{"formula": "S2Ta", "case": "bromine incorporated on the sulfur sublattice in a sheet, 1/24 substitution", "xc": "optPBE-vdW", "density of electronic states g(E) within roughly 0.4 eV on either side of the Fermi level [states/eV per atom]": 0.350}
{"formula": "As4CdGaInSi", "sg": "I-4", "xc": "DFT (PBEsol)", "remark": "doubtful: the gap is so narrow that the bands may be inverted", "m_e* [m_e]": 0.02}
{"formula": "Ba2CaO6Re", "sg": "I4/m", "case": "(100)-oriented surface, 8.8 Å slab", "xc": "HSE06 hybrid DFT", "work function Φ [eV]": 2.80}
{"formula": "Fe2Ru2V3", "sg": "R-3m", "xc": "SevenNet-0 (machine-learned potential)", "enthalpy of formation [eV atom⁻¹]": -0.26}
{"formula": "L12 TiAl3", "sg": "Pm-3m", "xc": "DFT (PBEsol)", "density of electronic states g(E) within roughly 0.4 eV on either side of the Fermi level [states/eV per atom]": 0.555}
{"formula": "O3PbSn", "sg": "C2/m", "case": "(100)-oriented surface, 12.5 Å slab", "xc": "DFT-LDA", "theoretical direct band gap [eV]": 2.162, "measured": "bulk O3PbSn (Fd-3m): band gap 2.8 eV (powder, UV-vis diffuse reflectance)"}
{"formula": "As2BaCdSr", "sg": "Cmc2_1", "case": "silicon incorporated on the arsenic sublattice (6-fold site), 1/12 substitution", "xc": "rev-vdW-DF2", "theoretical largest energy gap near the Fermi level [eV]": 0.497, "theoretical electronic gap between occupied and empty levels [eV]": 0.000}
{"formula": "Pd12SbSc3", "sg": "P4/mmm", "case": "neutral carbon interstitial, 32-atom simulation cell", "xc": "r2SCAN+D3(BJ)-ATM", "density of electronic states g(E) within roughly 0.4 eV on either side of the Fermi level [states/eV per atom]": 0.338}
{"formula": "Zn6Se5Te", "sg": "P31m", "case": "(10-10) surface, 6.0 Å film", "xc": "Stillinger-Weber (force field)", "specific surface energy [J m⁻²]": 0.92}
{"formula": "B3Hf2", "sg": "Cmcm", "case": "(100)-oriented surface, 6.9 Å slab", "xc": "HSE06 hybrid DFT", "remark": "doubtful: it includes the strain energy of another functional's geometry", "specific surface energy [J m⁻²]": 3.75}
{"formula": "BaCrF6In", "sg": "P3m1", "case": "neutral indium antisite on the barium site, 54-atom simulation cell", "xc": "DFT (PBEsol)", "total spin magnetic moment of the cell [Bohr magnetons]": 17, "highest spin moment of any atom [Bohr magnetons]": 2.403}
{"formula": "Au2SrYZn2", "sg": "P-3m1", "case": "(11-20)-oriented surface, 4.5 Å slab", "xc": "r2SCAN meta-GGA", "specific surface energy [J m⁻²]": 1.06}
{"formula": "GeS12Sn4Zr", "sg": "C2/m", "xc": "rev-vdW-DF2", "average distance from Ge to its 6 nearest neighbors [angstrom]": 2.489, "average distance from Zr to its 6 nearest neighbors [angstrom]": 2.576}
{"formula": "Y3AuZn2", "sg": "P4/mmm", "case": "neutral Zn vacancy, 24-atom cell", "xc": "r2SCAN meta-GGA", "average outward displacement of the defect's nearest neighbors [angstrom]": -0.013, "largest atomic shift in the host crystal [angstrom]": 0.035}
{"formula": "Al5Mg7Sr", "sg": "Cm", "case": "neutral helium interstitial, 26-atom simulation cell", "xc": "OFR2", "density of electronic states g(E) within roughly 0.4 eV on either side of the Fermi level [states/eV per atom]": 0.385}
{"formula": "ordered MoS1.25Se0.5Te0.25", "sg": "Pm", "case": "2D sheet, 2-layer", "xc": "r2SCAN+D3(BJ)", "direction-averaged hole mass m_h (harmonic mean) [m_e]": 1.461}
{"formula": "MoSe3", "sg": "Cmcm", "xc": "rVV10", "enthalpy of formation [eV atom⁻¹]": -0.03}
{"formula": "Cd3CsLiO4", "sg": "Cm", "case": "neutral missing cadmium atom (site 1 of 3), 27-atom supercell, referenced to the pure elements", "xc": "r2SCAN meta-GGA", "E_form [eV]": 4.87}
{"formula": "SSe9Sn3Ti2", "sg": "P1", "xc": "r2SCAN+D3(BJ)", "density of electronic states g(E) within roughly 0.4 eV on either side of the Fermi level [states/eV per atom]": 0.314}
{"formula": "ordered Ga0.5Al0.5P0.5Sb0.5", "sg": "P-4m2", "case": "sulfur incorporated on the phosphorus sublattice (next to 4 Al), 1/8 substitution", "xc": "WC", "remark": "doubtful: it includes the strain energy of another functional's geometry", "substitutional energy [eV]": 0.04}
{"formula": "GaO4V", "sg": "C2/m", "xc": "HSE06 hybrid DFT", "enthalpy of formation [eV atom⁻¹]": -2.17}
{"formula": "F6Li2MgMn", "sg": "R3", "case": "neutral missing magnesium atom, 40-atom supercell, referenced to the pure elements", "xc": "r2SCAN+rVV10", "E_form [eV]": 6.47}
{"formula": "Ba4Mo2OS7", "sg": "C2/m", "xc": "r2SCAN meta-GGA", "density [g/cm3]": 4.895, "average distance from each atom to its closest neighbor [angstrom]": 2.566, "a-axis length [angstrom]": 6.448, "b [angstrom]": 16.08, "c [angstrom]": 6.444, "β (conventional cell) [degrees]": 94.48}
{"formula": "perite (BiClO2Pb)", "case": "(110)-oriented surface, 10.2 Å slab", "xc": "LAK", "theoretical electronic band gap [eV]": 2.85, "measured": "BiClO2Pb (Cmcm): optical gap 2.45 eV (at an unstated temperature, by diffuse reflectance, on a powder)"}
{"formula": "S4SeY4", "sg": "P-1", "xc": "BEEF-vdW", "density of electronic states g(E) within roughly 0.4 eV on either side of the Fermi level [states/eV per atom]": 0.371}
{"formula": "GeSi7TaTi7", "sg": "Pm", "case": "neutral missing silicon atom (site 1 of 7), 32-atom supercell, referenced to the pure elements", "xc": "optB88-vdW", "remark": "doubtful: it includes the strain energy of another functional's geometry", "E_form [eV]": 1.58}
{"formula": "ThSi2-type Si2Y", "xc": "r2SCAN meta-GGA", "enthalpy of formation [eV atom⁻¹]": -0.58}
{"formula": "C8MoSi5W2", "sg": "R3m", "case": "germanium incorporated on the carbon sublattice (site 1 of 8), x_Ge = 12.5%", "xc": "HSE06 hybrid DFT", "density of electronic states g(E) within roughly 0.4 eV on either side of the Fermi level [states/eV per atom]": 0.282}
{"formula": "ordered RbSbS0.5Se1.5", "sg": "P1", "case": "iodine incorporated on the selenium sublattice (site 1 of 3), 1/12 substitution", "xc": "DD-RSH-CAM", "theoretical largest energy gap near the Fermi level [eV]": 1.761, "theoretical electronic gap between occupied and empty levels [eV]": 1.761, "total spin magnetic moment of the cell [Bohr magnetons]": 1, "highest spin moment of any atom [Bohr magnetons]": 0.310}
{"formula": "BiPTi2", "sg": "P6_3/mmc", "case": "(11-20)-oriented surface, 5.4 Å slab", "xc": "PET-MAD-S 1.6 (machine-learned potential)", "specific surface energy [J m⁻²]": 1.52}
{"formula": "As3Ga2In4P3", "sg": "P-4m2", "case": "neutral missing indium atom (site 2 of 2), 24-atom simulation cell", "xc": "r2SCAN meta-GGA", "theoretical largest energy gap near the Fermi level [eV]": 0.483, "theoretical electronic gap between occupied and empty levels [eV]": 0.000}
{"formula": "BaPbO3", "sg": "Imma", "case": "neutral Cu interstitial, 30-atom cell", "xc": "r2SCAN meta-GGA", "theoretical largest energy gap near the Fermi level [eV]": 0.417, "theoretical electronic gap between occupied and empty levels [eV]": 0.000}